TaNbSe2Te2 (space group Cm), sheet, 1 layer by PBE+D3(BJ) (remark: doubtful) → work function Φ 5.01 eV
orthorhombic Mo2 Nb1 (010) (space group Fmmm, orthorhombic), t_film = 11.3 Å by DFT (r2SCAN) → work function Φ 4.53 eV
alpha-SrSi2 (001), t_film = 6.5 Å by DFT-PBEsol → work function Φ 3.44 eV
rock salt ZrN (001), t_film = 6.9 Å by DFT-PBEsol → work function Φ 2.42 eV [expt.: ZrN (Fm-3m): work function = 3.9 eV]
β-LiPb (110) (space group Pm-3m, cubic), t_film = 17.6 Å by DFT-PBE → work function Φ 3.64 eV
rhombohedral S2 Ta1 (space group R-3m, rhombohedral), nanosheet, 3-layer by optB88-vdW → work function Φ 5.33 eV [expt.: S2 Ta1 (P63/mmc): work function = 5.6 eV]
orthorhombic Si4 Ti1 V1 (110) (space group F222, orthorhombic), t_film = 8.1 Å by DFT-PBE → work function Φ 4.14 eV
tetragonal As1 Ca4 O1 Sb1 (100) (space group I4mm, tetragonal), t_film = 6.8 Å by DFT-PBEsol → work function Φ 3.44 eV
monoclinic Mo1 S1 Se3 Sn1 (space group Cm, monoclinic), nanosheet, 2-layer by DFT (LDA) → work function Φ 5.50 eV
MnP-type PdSn (001), t_film = 6.3 Å by DFT-PBEsol → work function Φ 4.32 eV
tetragonal Al4 Cu1 Ir1 (100) (space group I422, tetragonal), t_film = 6.1 Å by vdW-DF-cx → work function Φ 4.21 eV
Ga3 Ti1, (100) surface slab, approximately 8 Å thick, with Si on the outermost Ga sites by DFT-PBEsol → work function Φ 4.49 eV